Calculated properties

Task: estimate the PBE+D3(BJ) result for CdSnPBi (R3m).
Answer: bulk modulus B 40 GPa

Task: estimate the DFT (PBE) result for SnCSi6 (P-42m) (+1.5% uniaxial strain along [001]).
Answer: calculated band-gap energy 0.00 eV

Task: estimate the DFT (PBE) result for In4GaAlP6 (Pm) (-1.5% uniaxial strain along [100]).
Answer: longest P–neighbour distance in the first coordination sphere 2.581 angstrom and avg. transverse strain ε_T 0.392 %

Task: estimate the DFT (r2SCAN) result for YBa2Cu3O7 (Pmmm) (+0.5% biaxial strain in the (001) plane).
Answer: a 3.830 angstrom, unit-cell parameter b 3.893 angstrom, c lattice constant 11.59 angstrom, density 6.402 g/cm^3, ⟨d_NN⟩ 2.079 angstrom and minimum distance from O to its nearest neighbors 1.850 angstrom
In the lab, YBa2Cu3O7 (Pmmm) shows a = 3.82, b = 3.88, c = 11.662 Å (diffraction, on the paper's own axes). In the lab, unstrained YBa2Cu3O7 (Pmmm) shows a density of 6.383 g/cm³ (X-ray density from unit cell dimensions).

Q: What does DFT (PBE) give for rock-salt BaS (Fm-3m) (+1.5% biaxial strain in the (001) plane) (remark: doubtful)?
A: The electron effective mass m* is 0.46 m_0.

Task: estimate the rVV10 result for W2MoS6 (P3m1) ((0001) plane strained biaxially by +3%).
Answer: calculated band-gap energy 0.24 eV

Task: estimate the DFT (r2SCAN) result for YRu2P2 (I4/mmm).
Answer: atomic volume 15.6 Å^3/atom

Q: What does DFT (PBE) give for γ-ZrH (P42/mmc) (at 12 GPa)?
A: The a is 3.119 angstrom, the c lattice constant is 4.928 angstrom, the density is 6.390 g/cm^3, the ⟨d_NN⟩ is 1.987 angstrom, the minimum distance from Zr to its nearest neighbors is 1.987 angstrom and the longest Zr–neighbour distance in the first coordination sphere is 1.987 angstrom.
When ZrH (P42/mmc) at ambient pressure is measured, a = 3.243, c = 4.948 Å (diffraction).

Q: What does GFN1-xTB (tight binding) give for tetragonal Cu2HgI4 (under uniaxial strain of -2.4% in the [110] direction)?
A: The atomic volume is 33.0 Å^3/atom.
Measurements on unstrained Cu2HgI4 (I-42m) find a volume of 32.45 Å³/atom (diffraction).

Q: What does DFT (PBEsol) give for TiTaO4 (P-4m2) (at 4 GPa)?
A: The atomic volume is 9.9 Å^3/atom.

Task: estimate the DFT (PBE) result for BiRuAl2O6 (R3) (using the BiRuFe2O6 cell parameters).
Answer: magnetization M 0.10 μ_B/atom

Task: estimate the DFT (r2SCAN) result for PbIn2ZrO6 (R32) (at 3 GPa).
Answer: atomic volume 13.3 Å^3/atom

Task: estimate the DFT (PBE) result for Y6Ni2Cd (Immm).
Answer: ΔE_f -0.30 eV per atom

Q: What does DFT (PBEsol) give for an isolated sheet of NbOS (isotropic in-plane strain of +1.2%)?
A: The DOS near E_F (about ±0.2 eV) is 1.195 states/eV per atom, the strain energy per atom is 5.013 meV per atom and the mean normal membrane stress (tension positive) is 2.361 N/m.

Task: estimate the PET-OMat-S (machine-learned potential) result for Y3Pt4 (R-3).
Answer: atomic volume 20.8 Å^3/atom

Q: What does SevenNet-0 (machine-learned potential) give for SrCaZr2O6 (P4/mmm)?
A: The lowest q = 0 optical phonon frequency ν_opt (minus sign if imaginary) is -148.1 cm⁻¹.

Q: What does DFT (r2SCAN) give for MgZn7S6Se2 (P3m1) ((0001) plane strained biaxially by +3%)?
A: The strain component in the direction normal to (0001) is -1.845 %.

Task: estimate the DFT (PBEsol) result for Ni2AuSn (Cmcm) ((001) plane strained biaxially by -1.2%).
Answer: a 5.993 angstrom, unit-cell parameter b 8.675 angstrom, c lattice constant 4.333 angstrom, density 12.77 g/cm^3, ⟨d_NN⟩ 2.588 angstrom and minimum distance from Ni to its nearest neighbors 2.587 angstrom

Q: What does PBE+D3(BJ) give for ordered HgS0.5Se0.5 (P3m1) (remark: without LO-TO splitting)?
A: The highest Γ-point phonon frequency is 265 cm⁻¹.

Q: What does DFT (PBEsol) give for BaSc2HfO6 (P4/mmm) (remark: doubtful)?
A: The directionally averaged hole effective mass (harmonic mean) is 0.999 m_0.

Task: estimate the SevenNet-0 (machine-learned potential) result for LaSc5Al2O12 (Cm).
Answer: ΔE_f -3.36 eV per atom

Task: estimate the DFT (PBEsol) result for MgCu4O5 (I-4).
Answer: ΔE_f -0.89 eV per atom

Q: What does SCAN give for Pb4Nb2O9 (P-3m1) (at 2 GPa)?
A: The directionally averaged hole effective mass (harmonic mean) is 1.588 m_0.

Task: estimate the PET-OMat-S+D3(BJ) (machine-learned potential) result for ordered Sc0.75In0.25N (P-43m) ((111) plane strained biaxially by -0.5%).
Answer: strain energy per atom 0.537 meV per atom and avg. in-plane stress (+ = tension) -1.189 GPa

Q: What does DFT (PBEsol) give for Sr2GaVO6 (Fm-3m)?
A: The density is 5.740 g/cm^3, the ⟨d_NN⟩ is 2.051 angstrom, the a is 7.683 angstrom and the mean distance d_avg of the 6 nearest atoms from the V site is 1.873 angstrom.

Task: estimate the DFT (PBE) result for TaTiRu2 (P4/mmm) (under +1.5% shear between [110] and [001]) (remark: doubtful).
Answer: DOS near E_F (about ±0.2 eV) 0.885 states/eV per atom

Q: What does DFT (r2SCAN) give for SrNb2O6 (P4/mmm) ((001) plane strained biaxially by +2.25%)?
A: The calculated band-gap energy is 1.93 eV.
Experimentally, unstrained SrNb2O6 (P21/c) has a band gap of 4.18 eV (powder, UV-vis diffuse reflectance absorption edge).

Task: estimate the DFT (PBE) result for ordered GaP0.5As0.5 (R3m) (ordering with R3m symmetry, 38% of pairs unlike).
Answer: ΔE_f -0.35 eV per atom

Q: What does DFT (PBEsol) give for orthorhombic NaTaO3 (Pnma)?
A: The calculated minimum direct band gap is 2.645 eV.
Measurements on it find a band gap of 4.0 eV (orthorhombic perovskite).

Q: What does DFT (r2SCAN) give for HfTiZr2O8 (I-42m) (+2.25% biaxial strain in the (001) plane)?
A: The static relative permittivity is 42.0.

Q: What does WC give for Ti5MoN6 (C2/m)?
A: The DOS near E_F (about ±0.4 eV) is 0.447 states/eV per atom.

Task: estimate the DFT (r2SCAN) result for GeTiO3 (Pm-3m).
Answer: electron effective mass m* 0.29 m_0